Calculations on MgZnSe₂ in P6₃mc (P3m1 order with 50% unlike pairs) with DFT (LDA) yield a calculated bandgap energy of 1.33 eV. With DFT (LDA), we obtain for Pt₂MnSe₃ in P3̄m1 a ΔHf of -0.15 eV/atom. Calculations on In₆AlP₅As₂ in R3m (+3% biaxial strain in the (0001) plane) with GFN1-xTB (tight binding) yield a strain energy of 15.07 meV atom⁻¹ and a mean in-plane stress (negative in compression) of 3.031 GPa. When GaAlO3 (alloy, R-3c) is measured, the band gap is 6.45 eV (film, XPS energy-loss onset). With HSE06@PBE, we obtain for GaAlO₃ in R32 a calculated bandgap energy of 5.84 eV.